Q: What does PBEsol give for Mg3Sb2 (space group P-3m1) (+1% biaxial strain in the (11-20) plane, other dimensions held) (remark: without LO-TO splitting)?
A: The highest phonon wavenumber at q = 0 (without LO–TO splitting) is 241 cm-1.

Task: estimate the MACE-MPA-0 (machine-learned potential) result for GeSi2O6 (space group C2, no. 5) (+1.6% uniaxial strain along [001], other dimensions held).
Answer: E(ε) − E(0) 1.105 meV per atom and longitudinal stress in uniaxial tension (+) or compression (−) 1.612 GPa

Q: What does PET-MAD-S 1.6 (machine-learned potential) give for TiPtSi2 (space group Pmn2_1, no. 31) (+3% biaxial strain in the (001) plane)?
A: The atomic volume is 16.0 Å³/atom.

Q: What does PBE give for CoNi3Si8 (space group Cmmm, no. 65) (+1% uniaxial strain along [001])?
A: The calculated electronic band gap is 0.00 eV.

Task: estimate the non-SCC DFTB (tight binding) result for high quartz (SiO2) (+3% uniaxial strain along [1-100]).
Answer: atomic volume 13.1 Å³/atom
As measured, unstrained SiO2 (P6222) has a volume of 13.23 Å³/atom (diffraction).

Task: estimate the PBE0@PBE result for alpha-WO3 (space group P4/nmm, no. 129).
Answer: calculated lowest direct bandgap 2.833 eV
Measurements on WO3 (P21/c) find a smallest direct gap of 3.5 eV (direct optical gap, photoelectrochemical).

Q: What does RPBE give for SrSi2 (space group P-3m1, no. 164)?
A: The formation enthalpy is -0.32 eV per atom.
As measured, SrSi2 (I41/amd) has a formation enthalpy of -120.9 kJ/mol (298 K, Knudsen effusion mass spectrometry and weight loss).

Q: What does WC give for BiRuFe2O6 (space group R3, no. 146)?
A: The density of states N(E) averaged over approximately E_F ± 0.2 eV is 0.513 states/eV per atom, the spin polarization near the Fermi level is -89.24 % and the largest atomic spin magnetic moment is 3.430 μB.